DFT results

| compound | space group | case | experiment | theory | remark | computed electronic band gap [eV] |
|---|---|---|---|---|---|---|
| triclinic C<sub>15</sub>H<sub>10</sub>O<sub>2</sub> | P-1 | - | - | DD-r²SCANH | - | 3.51 |
| monoclinic Nb<sub>2</sub>Se<sub>3</sub> | P2<sub>1</sub>/m | - | band gap 0 eV (a metal, no gap) | LAK | - | 0.00 |
| orthorhombic Lu<sub>2</sub>O<sub>5</sub>Se | Aem2 | - | - | HSE06+D3(BJ) | - | 4.64 |
| HfMnAg | I4mm | - | - | hybrid DFT (HSE06) | - | 0.00 |
| rhombohedral CoCrO<sub>6</sub>Y<sub>2</sub> | R-3 | in the La<sub>2</sub>CoCrO<sub>6</sub> lattice | - | PBEsol+U+SOC | - | 0.48 |
| orthorhombic Au<sub>2</sub>SSe<sub>2</sub>Si | Cmc2<sub>1</sub> | - | - | RS-DDH | - | 2.11 |
| pyrochlore-type lanthanum zirconate | - | biaxially strained by -2% in the (001) plane | - | HISS | - | 6.38 |
| trigonal Pt<sub>3</sub>Se<sub>6</sub>Te<sub>2</sub>V | P3m1 | -1% axial strain in the [11-20] direction | - | SCAN+rVV10 | - | 0.00 |
| LaPdAs | P-6m2 | - | - | GW (G₀W₀@PBEsol) | - | 0.00 |
| tetragonal InMnNi<sub>6</sub> | P4/mmm | - | - | hybrid DFT (HSE06) | - | 0.00 |
| trigonal CaO<sub>3</sub>Zn<sub>2</sub> | P3m1 | under 12 GPa pressure | - | GW (G₀W₀@PBE) | - | 2.53 |
| monoclinic gallium(II) bromide | Cm | - | - | r²SCAN+rVV10 | - | 3.18 |
| triclinic Cl<sub>4</sub>GaHg | P-1 | +2.4% axial strain in the [100] direction | - | rev-vdW-DF2 | - | 2.57 |
| hexagonal GaP<sub>2</sub>Zr<sub>6</sub> | P-62m | biaxially strained by +3% in the (0001) plane, cell otherwise fixed | - | DFT (PBEsol) | - | 0.00 |
| tetragonal N<sub>5</sub>Sc<sub>4</sub>Zr | I4/m | biaxially strained by +1% in the (100) plane | - | hybrid DFT (HSE06) | - | 0.00 |
| rhombohedral Ga<sub>5</sub>Pt<sub>2</sub> | R-3m | - | - | DFT (r2SCAN) | - | 0.00 |
| orthorhombic Ag<sub>2</sub>IrMo<sub>2</sub>Pt<sub>3</sub> | Pmm2 | - | - | v2-sregTM | - | 0.00 |
| tetragonal ordered Mo<sub>0.125</sub>W<sub>0.875</sub> | P4/mmm | - | - | PBEsol+DMFT | - | 0.00 |
| TiMn2Fe5 | I4/mmm | +1.5% biaxial strain in the (001) plane | - | PBEsol+DMFT | - | 0.00 |
| monoclinic Br<sub>4</sub>PbTl<sub>2</sub> | C2/m | -3.6% axial strain in the [100] direction | - | mBEEF | - | 2.70 |
| monoclinic Cr<sub>5</sub>NiSe<sub>8</sub> | P2/m | in the Cr<sub>5</sub>NiS<sub>8</sub> lattice | - | hybrid DFT (HSE06) | doubtful | 0.00 |
| 3R-CCl<sub>2</sub>Lu<sub>2</sub> | - | - | - | revPBE0 | - | 2.48 |
| rhombohedral Al<sub>4</sub>Rh<sub>2</sub>Ru | R3m | biaxially strained by +2% in the (0001) plane | - | HISS | - | 0.00 |
| triclinic Ag<sub>2</sub>CuGeSe<sub>2</sub>Te<sub>2</sub> | P1 | - | - | DFT (r2SCAN) | - | 0.00 |
| monoclinic PdPtSi<sub>4</sub>V<sub>6</sub> | Pm | - | - | DFT (r2SCAN) | - | 0.00 |
| orthorhombic ordered Mg<sub>0.5</sub>Cd<sub>0.5</sub>Se | Amm2 | - | - | hybrid DFT (HSE06) | - | 2.35 |
| hexagonal ordered Hf<sub>0.5</sub>Zr<sub>0.5</sub>B<sub>2</sub> | P6/mmm | biaxially strained by -3% in the (10-10) plane, cell otherwise fixed | - | r²SCAN+D3(BJ)-ATM | - | 0.00 |
| rhombohedral Al<sub>6</sub>C<sub>3</sub>N<sub>2</sub> | R-3m | - | - | hybrid DFT (HSE06) | - | 0.37 |
| tetragonal Al<sub>2</sub>AuGeSr | I4mm | - | - | hybrid DFT (HSE06) | - | 0.00 |
| orthorhombic Ag<sub>2</sub>Au<sub>9</sub>Cu | Cmmm | - | - | hybrid DFT (HSE06) | - | 0.00 |
| L10 PdFe | P4/mmm | - | - | PBEsol+DMFT | not the ground state | 0.00 |
| BaSr2CaS4 | Cmmm | -3% biaxial strain in the (001) plane | - | MS0 | - | 2.80 |